Simulation summary

Li2ZnIn2 (P4/m), wavelength: 300, thickness: 10
functional: r2SCAN, from the optical spectrum
plasma frequency of the Drude term: 7.26 eV

V2O5 (Pmmn)
functional: PBE0
calculated minimum direct energy gap: 4.83 eV
ρ_calc: 3.13 g/cc
observed: smallest direct gap = 2.3 eV (powder, diffuse reflectance), density = 3.357 g/cm³ (rhombic, 291 K)

defect chalcopyrite CdAl₂Te₄
functional: r²SCAN
volume: 33 A^3/atom

Ca₂MgTe₂I₂ (R-3m, No. 166)
functional: HSE06+D3
calculated VBM–CBM gap: 3.1 eV

SrThN₂ (P6₃/mmc, No. 194)
functional: r²SCAN
electronic contribution to the dielectric constant: 6.88

Si₆IBr (P2₁/m, No. 11), nonmagnetic calculation
functional: r2SCAN+D4
calculated minimum direct energy gap: 0.78 eV

Sc4O4(OH)3F (Pm)
functional: GW (G0W0@r2SCAN)
calculated VBM–CBM gap: 7.6 eV

MgZrN₂ (R-3m, No. 166)
functional: r²SCAN
formation enthalpy: -1.6 eV atom⁻¹

cotunnite-type SnCl2 (Pnma)
functional: time-dependent LDA
main EELS peak energy (TDDFT): 17.1 eV

CaZrSi₂O₇ (C2, No. 5)
functional: r²SCAN
volume: 12 A^3/atom
observed: volume = 12.38 Å³/atom (diffraction)

RbBe₂F₅ (C2, No. 5)
functional: r²SCAN
ρ_calc: 2.75 g/cc

Hf₂BeSi (Pmn2₁, No. 31)
functional: r²SCAN
net magnetic moment μ: 0.0 μB per atom

CaLaTl₂ (Fm-3m, No. 225)
functional: PBEsol with the coupling to phonons
electronic heat capacity coefficient γ_el: 13.23 mJ/(mol K²)

NaNbO₂(OH)₂ (Pc, No. 7)
functional: PBEsol
calculated VBM–CBM gap: 3.4 eV

NaLiCu₂O₄ (P-1, No. 2)
functional: r²SCAN
formation enthalpy: -1.2 eV atom⁻¹

TiNb2CN2 (P-3m1)
functional: r2SCAN with the coupling to phonons
electronic specific heat coefficient γ calculated with r2SCAN: 15.03 mJ/(mol K²)